DFT results

WOBr₃ (tungsten oxytribromide) in C2/m, #12 by DFT (r2SCAN) → volume 27.0 Å^3/atom
CeTi₂Si₂ (cerium titanium silicide) in I4/mmm, #139 by DFT (PBE) → volume 18.8 Å^3/atom
Heusler Zn₂AuCu by DFT (r2SCAN) → volume 14.1 Å^3/atom; vs experimental value: volume = 14.38 Å³/atom (diffraction)
intermetallic Y₅In₃ in P6₃/mcm, #193 by DFT (r2SCAN) → volume 29.4 Å^3/atom
tetragonal strontium titanate by DFT (r2SCAN) → volume 11.9 Å^3/atom; vs experimental value: volume = 11.84 Å³/atom (diffraction)
Ba(ClO₂)₂ (barium chlorite) in C2/m, #12 by r2SCAN+rVV10 → volume 16.6 Å^3/atom
AgO₂ (silver oxide) in P4₂/mnm, #136 by DFT (r2SCAN) → volume 11.6 Å^3/atom
Cs₂ZrI₆ (cesium zirconium iodide) in P6₃mc, #186 by r2SCAN+rVV10 → volume 43.1 Å^3/atom
Nb₂O₅ (niobium pentoxide) in Pmmn, #59, ISPIN = 1 by r2SCAN+rVV10 → volume 13.9 Å^3/atom; vs experimental value: Nb2O5 (C2/c): volume = 11.91 Å³/atom (diffraction)
BaGeO3 in P212121 by r2SCAN+rVV10 → volume 16.7 Å^3/atom
B₄P₄N₄Se₃ in P3, #143 by DFT (r2SCAN) → volume 27.3 Å^3/atom
BaCd₂I₆ (barium cadmium iodide) in P2/c, #13 by r2SCAN+rVV10 → volume 42.1 Å^3/atom
LiBeF₃ (lithium trifluoroberyllate) in Fmmm, #69 by r2SCAN+rVV10 → volume 13.3 Å^3/atom
SrCaHg2 in Fm-3m by DFT (PBEsol) → volume 28.0 Å^3/atom
NaYGeS4 in P21 by DFT (r2SCAN) → volume 24.3 Å^3/atom
YSnPSe in R3m by r2SCAN+rVV10 → volume 25.3 Å^3/atom
Sn₂SrBr₂F₄ in I4/mmm, #139 by r2SCAN+rVV10 → volume 19.5 Å^3/atom
Tc₃O₈F₅ in P1̄, #2 by r2SCAN+rVV10 → volume 12.8 Å^3/atom
Ni2In3 in P-3m1 by DFT (PBEsol) → volume 17.3 Å^3/atom; vs experimental value: volume = 17.65 Å³/atom (diffraction)
ZrAl2Si in I4/mmm by DFT (r2SCAN) → volume 16.6 Å^3/atom
Ta2SiTe2 in R3m by r2SCAN+rVV10 → volume 22.4 Å^3/atom
HgSi₂O₄ in F4̄3m, #216 by DFT (r2SCAN) → volume 15.0 Å^3/atom
Cs₂PoSe₂ in Immm, #71 by DFT (r2SCAN) → volume 38.9 Å^3/atom
Li7Cu4Cl3 in Cmmm, no spin by optB86b-vdW → volume 15.5 Å^3/atom